Calculated properties

hybrid DFT (HSE06) gives monoclinic sodium praseodymium holmium selenide (Na3Pr2HoSe6) (C2/m, monoclinic) (remark: 4f levels left out) a theoretical band gap of 2.55 eV.

r2SCAN+rVV10 predicts that rhombohedral barium strontium gold iodide (BaSrAuI) (R3m, rhombohedral) has a field gradient Vzz (Ba) of -4.73 ×10²¹ V/m², a field gradient's asymmetry (Ba) of 0.00, a quadrupole coupling size (Ba) of 27.0 MHz, a highest NQR line (Ba) of 13.5 MHz, a field gradient Vzz (Sr) of -1.08 ×10²¹ V/m² and a field gradient's asymmetry (Sr) of 0.00.

DFT (r2SCAN) predicts that orthorhombic Mg-Mn-Pd compound MgMn4Pd5 (Pmmm, orthorhombic) has a largest spin moment within a sphere of 4.13 μB.

DFT (r2SCAN) gives CsPu(SO4)2 (P-1) a nearest neighbours (S–O) of 1.45 Å, a nearest neighbours (Pu–O) of 2.35 Å and a nearest neighbours (Cs–O) of 3.16 Å.

DFT (r2SCAN) predicts that Y2Zn5Ga (Cmcm) has a nearest neighbours (Zn–Ga) of 2.45 Å, a nearest neighbours (Zn–Zn) of 2.50 Å and a nearest neighbours (Y–Zn) of 3.04 Å.

DFT (r2SCAN) gives hexagonal niobium tin boride (Nb3SnB2) (P6_3/mmc, hexagonal) a permittivity at 633 nm (ε1) of 6.7 and a permittivity at 633 nm (ε2) of 20.

DFT (r2SCAN) predicts that tetragonal calcium rhodium copper germanide (Ca2Rh3CuGe4) (P-4m2, tetragonal) has an interband ε2 (3 eV) of 6.5 and an interband ε2 (5 eV) of 6.5.

DFT (r2SCAN) predicts that cubic calcium nickel germanide (Ca3Ni6Ge2) (Im-3m, cubic) has an electrons outside the atoms per formula unit of 0.20.

DFT (r2SCAN) gives tetragonal lanthanum copper antimonide (LaCu4Sb3) (P4/mmm, tetragonal) a reflectance (450 nm) of 56 %, a reflectance (550 nm) of 54 %, a reflectance (633 nm) of 53 % and a reflectance (650 nm) of 53 %.

DFT (r2SCAN) predicts that ZrMoCr (Imma) has a mean spins with what they induce (Cr) of 1.29 μB.

DFT (r2SCAN) gives hexagonal Zr-W-Ga compound Zr6WGa2 (P-62m, hexagonal) an elastic constant (C11) of 176 GPa, an elastic constant (C12) of 76.8 GPa, an elastic constant (C13) of 101 GPa, an elastic constant (C33) of 114 GPa and an elastic constant (C44) of 65.4 GPa.

DFT (r2SCAN) predicts that monoclinic barium platinum aluminum germanide (Ba2Pt6AlGe) (C2/m, monoclinic) has a mean interband ε2 from 800 to 2500 nm of 26.

DFT (r2SCAN) predicts that trigonal BiCs3O8P2 (P-3m1, trigonal) has a mean Bader basin volume (Cs) of 33.0 Å³, a mean Bader basin volume (Bi) of 17.5 Å³, a mean Bader basin volume (P) of 2.8 Å³ and a mean Bader basin volume (O) of 16.9 Å³.

DFT (r2SCAN) predicts that orthorhombic barium palladium fluoride (Ba2PdF6) (Cmce, orthorhombic) has a mean Bader charge (Ba) of 1.74 e, a mean Bader charge (Pd) of 1.13 e and a mean Bader charge (F) of -0.77 e.

DFT (r2SCAN) gives hexagonal FeNd4OS6 (P6_3mc, hexagonal) an electron mass (along c) of 1.7 m_e.

hybrid DFT (HSE06) predicts that hexagonal silver rhodium sulfide (AgRhS2) (P6_3/mmc, hexagonal) has a theoretical band gap of 1.63 eV.

DFT (r2SCAN) gives Rb3TlCr2O8 (P-3m1) an electron effective mass of 4.90 electron masses.

r2SCAN+rVV10 predicts that Fr2NaAmI6 (Fm-3m) has a sizes of spin moments (with spin-orbit coupling, Am) of 5.80 μB and a net spin moment (with spin-orbit coupling) of 5.86 μB per formula unit.

Experimentally, C6H7BrO4 (P21) has a volume of 10.81 Å³/atom (173 K, diffraction). r2SCAN+rVV10 gives monoclinic C6H7BrO4 (P2_1, monoclinic) a volume of 10.2 Å³ per atom.

DFT (r2SCAN) gives monoclinic As2Mo2O12Sr (P2_1/c, monoclinic) an elastic constant (C46) of -0.1 GPa.

r2SCAN + spin-orbit coupling predicts that hexagonal Na-Ba-Bi compound NaBaBi (P-62m, hexagonal) has a valence spin splitting of 0.00 meV and a conduction spin splitting of 0.00 meV.

DFT (r2SCAN) gives kovdorskite (Mg2(PO4)(OH)·3H2O) an elastic constant (C46) of 1.5 GPa.

DFT (r2SCAN) predicts that tetragonal Mg-Ti-Ni-Bi compound MgTiNi2Bi2 (I-42d, tetragonal) has a bulk over shear modulus of 1.77, a longitudinal sound speed of 4.44 km/s, a transverse sound speed of 2.52 km/s, a mean sound speed of 2.80 km/s, a Debye temperature of 312 K and a minimum lattice thermal conductivity of 0.74 W/(m K).

DFT (r2SCAN) predicts that RhPtGe2 (Pmc21) has a states at the Fermi level of 0.16 per eV per atom.